Calculated properties

With MS0, we obtain for Bi2Sb6Te9S3 in Pm (remark: doubtful: it includes the strain energy of another functional's geometry) a heat of formation of -0.1 eV/atom.
With SCAN+rVV10, we obtain for MgPt3 in Pm-3m (remark: doubtful: it includes the strain energy of another functional's geometry) a heat of formation of -0.7 eV/atom. In the lab, it shows a formation enthalpy of -178 kJ/mol (at 298 K, by solution calorimetry).
With GGA-PBEsol, we obtain for FeZr5HfAs2 in No. 38 a heat of formation of -0.7 eV/atom.
With r2SCAN+SOC, we obtain for ordered Mg0.4Hg0.2Zn0.4Se in No. 160 (remark: doubtful: it includes the strain energy of another functional's geometry) a heat of formation of -1.0 eV/atom.
With r2SCAN+rVV10, we obtain for Pb3SnO in Pm-3m (remark: doubtful: it includes the strain energy of another functional's geometry) a heat of formation of -0.4 eV/atom.
With SCAN+rVV10, we obtain for a 2D slab of ZnAs2F12 in No. 2 (1-layer) (remark: doubtful: it includes the strain energy of another functional's geometry) a heat of formation of -2.3 eV/atom.
Calculations on V2CaO6 in No. 12 with GGA-PBEsol yield a heat of formation of -2.7 eV/atom. In experiments on it, the formation enthalpy is -2329.3 kJ/mol (single crystal, 298 K).
With TM, we obtain for TaNbAs2Se2 in C2/c a heat of formation of -0.7 eV/atom.
With PET-OMat-S+D3(BJ) (machine-learned potential), we obtain for B2PSb in No. 160 a heat of formation of 0.1 eV/atom.
Calculations on MoTi2Ge2 in No. 127 with SOGGA (remark: doubtful: it includes the strain energy of another functional's geometry) yield a heat of formation of -0.7 eV/atom.
Calculations on SnLaMg2Ge in No. 107 with HSE (remark: doubtful: it includes the strain energy of another functional's geometry) yield a heat of formation of -0.6 eV/atom.
Calculations on C40 TiSi2 in No. 180 with HSE yield a heat of formation of -0.6 eV/atom. Measurements on TiSi2 (Fddd) find a formation enthalpy of -170 kJ/mol (give or take 0.029, by high-temperature calorimetry).
Calculations on AlAgAu4Mg2 in No. 166 with r²SCAN yield a heat of formation of -0.4 eV/atom.
Calculations on AlTi2 in No. 194 with GGA-PBEsol yield a heat of formation of -0.3 eV/atom.
Calculations on FeGa4Al in I4/mcm with PET-OMat-S (machine-learned potential) yield a heat of formation of -0.1 eV/atom.
Calculations on Ni2Mo in No. 139 with r2SCAN+rVV10 (remark: doubtful: it includes the strain energy of another functional's geometry) yield a heat of formation of 0.0 eV/atom.
Calculations on Cr3Ge in No. 223 with SevenNet-l3i5 (machine-learned potential) yield a heat of formation of -0.2 eV/atom.
With HSE, we obtain for In6Pt4Ba in No. 121 (remark: doubtful: it includes the strain energy of another functional's geometry) a heat of formation of -0.7 eV/atom.
With MACE-MPA-0 (machine-learned potential), we obtain for InHf3P in No. 63 a heat of formation of -0.6 eV/atom.
With SCAN+rVV10, we obtain for Ta2HfSi2 in No. 127 a heat of formation of -0.6 eV/atom.
Calculations on Bi4PtNiRu2Ti4 in No. 82 with HSE yield a heat of formation of -0.5 eV/atom.
Calculations on PtPdSi4 in R-3m with MS-B86bl (remark: doubtful: it includes the strain energy of another functional's geometry) yield a heat of formation of -0.3 eV/atom.
Calculations on a 2D slab of NbRhSe2Te2 in No. 6 (1-layer) with PET-OMat-S (machine-learned potential) (remark: doubtful: it includes the strain energy of another functional's geometry) yield a heat of formation of -0.5 eV/atom.
Calculations on PtCoFe2La2B4 in No. 21 with GGA-PBEsol (remark: doubtful: it relaxed to a cell whose proportions differ from the given one's by over 8%) yield a heat of formation of -0.5 eV/atom.
Calculations on In9Au3Sr2Ba in No. 42 with HSE (remark: doubtful: it includes the strain energy of another functional's geometry) yield a heat of formation of -0.5 eV/atom.
Calculations on ordered In0.25Ga0.75As0.5Sb0.5 in No. 35 with PET-OMAD-S (machine-learned potential) yield a heat of formation of -0.2 eV/atom.
With BEEF-vdW, we obtain for MgHgZn4Te6 in P3m1 a heat of formation of -0.4 eV/atom.
With r²SCAN, we obtain for RhCo in P3m1 a heat of formation of 0.0 eV/atom.
With HSE, we obtain for Al2SiS in No. 122 a heat of formation of -0.4 eV/atom.
With GGA-PBEsol, we obtain for a 2D slab of ordered InSe0.5S0.5 a heat of formation of -0.5 eV/atom.
Calculations on Ir3V in No. 194 with PET-OMat-S (machine-learned potential) yield a heat of formation of -0.5 eV/atom.
With rVV10, we obtain for a 2D slab of CuPdBr6 in No. 12 (1-layer) a heat of formation of -0.4 eV/atom.